{"formula": "calcium metagermanate wollastonite", "sg": "P-1", "xc": "HSE12s", "theoretical bandgap energy [eV]": 5.7}
{"formula": "CrCu3Te4", "sg": "P-43m", "xc": "MACE-MPA-0 (machine-learned potential)", "Hill-averaged shear modulus GH [GPa]": 14.05, "aggregate Young's modulus Y (VRH) [GPa]": 35.35, "elastic modulus C11 [GPa]": 40.26, "elastic modulus C12 [GPa]": 16.37, "elastic modulus C44 [GPa]": 15.66, "Poisson's ratio (Hill)": 0.258}
{"formula": "HgMg2S4Zn", "sg": "R3m", "xc": "MACE-MPA-0 (machine-learned potential)", "remark": "without LO-TO splitting", "maximum zone-center phonon frequency (no LO-TO splitting) [cm^-1]": 358}
{"formula": "Ge3Hf2Ru2Si", "sg": "Amm2", "xc": "HSE12s+SOC", "theoretical bandgap energy [eV]": 0.0}
{"formula": "MnNiRhTa", "sg": "I-4m2", "case": "using the TaMnIrRh cell parameters", "xc": "DFT-PBEsol", "net magnetic moment μ [μB per atom]": 0.0}
{"formula": "C34H54Se2", "sg": "P-1", "xc": "HISS", "theoretical bandgap energy [eV]": 3.7}
{"formula": "GdPdSn2", "sg": "P4/nmm", "xc": "LDA (VWN)", "theoretical bandgap energy [eV]": 0.0}
{"formula": "CuV2", "sg": "P-3m1", "xc": "LAK", "near-Fermi-level density of states (DOS, window half-width ≈ 0.2 eV) [states/eV per atom]": 1.192}
{"formula": "GeO6Si2Zn", "sg": "P3m1", "xc": "hybrid DFT (HSE06)", "theoretical bandgap energy [eV]": 0.9}
{"formula": "NbAs", "sg": "I41md", "case": "on the lattice of NbP", "xc": "DFT (r2SCAN)", "bulk elastic modulus [GPa]": 257, "lab value": "NbAs (tetragonal, I41md): bulk modulus = 180 GPa (high-pressure XRD)"}
{"formula": "LuSe4Ta", "sg": "P2/c", "xc": "DFT (r2SCAN)", "absorption edge at α = 10 μm⁻¹ [eV]": 1.481, "power reflection coefficient at 589 nm [%]": 39.11, "n at 589 nm": 3.669, "extinction coefficient k at 589 nm": 1.518, "n at 193 nm": 1.807, "extinction coefficient k at 193 nm": 1.930}
{"formula": "PuRh2Si2", "sg": "I4/mmm", "case": "+3% biaxial strain parallel to (100)", "xc": "hybrid DFT (HSE06)", "remark": "not the ground state", "net magnetic moment μ [μB per atom]": 1.1}